Calculated properties

When VCo2Ga (Fm-3m) is measured, the volume is 12.08 Å³/atom (diffraction). With DFT (PBEsol), we obtain for VCo2Ga (space group Fm-3m) a mean atomic volume of 11.5 Å³ per atom.

With DFT (PBEsol), we obtain for Hf2CTe (space group R-3m) a bulk modulus B of 150 GPa.

With HISS, we obtain for BeHg2Te3 (space group Cmc2_1) a theoretical band gap of 1.56 eV.

With hybrid DFT (HSE06), we obtain for CsK2AsO4 (space group I-42m) (at 10 GPa) a theoretical band gap of 6.13 eV.

Calculations on TiPtSi (space group F-43m) with DSH yield a theoretical minimum direct band gap of 2.527 eV.

With revTPSS, we obtain for ScCuAl2 (space group P4/mmm) a formation enthalpy of -0.35 eV/atom.

With r²SCAN+D3(BJ)-ATM, we obtain for Sr2ZrTiO6 (space group C2/m) (biaxial ε∥ = -0.8%, (001) plane) a mean atomic volume of 12.7 Å³ per atom.

With hybrid DFT (HSE06), we obtain for AgAuCdGeTe4 (space group I-4) a mean atomic volume of 32.0 Å³ per atom.

Calculations on LuAgO2 (space group P6_3/mmc) with DD-r²SCANH+SOC yield a theoretical band gap of 4.16 eV.

With DFT (PBEsol), we obtain for MgCu2GeTeSe3 (space group Cm) (remark: without LO-TO splitting) a maximum zone-center phonon frequency (no LO-TO splitting) of 280 cm^-1.

With HISS, we obtain for Fr2SnCl4 (space group I4/mmm) a conduction-band effective mass of 0.28 mₑ.

Calculations on WRuCoNi (space group Pmmm) with PET-OMat-S (machine-learned potential) yield a bulk modulus B of 255 GPa.

With EAM (force field), we obtain for CuAl2-type Ta2Ni (biaxial ε∥ = +2%, (100) plane) a minimum optical phonon frequency ω_min at the Γ point (imaginary modes negative) of 68.93 cm^-1.

With DFT (PBEsol), we obtain for SnSi7 (space group I-42m) a mean atomic volume of 21.5 Å³ per atom.

Calculations on ScMo5 (space group C2/m) (at 12 GPa) with hybrid DFT (HSE06) yield a DOS near EF (about ±0.2 eV) of 0.521 states/eV per atom.

Calculations on Mo3WS12 (space group P4) with HSE06+D3 yield a mean atomic volume of 23.9 Å³ per atom.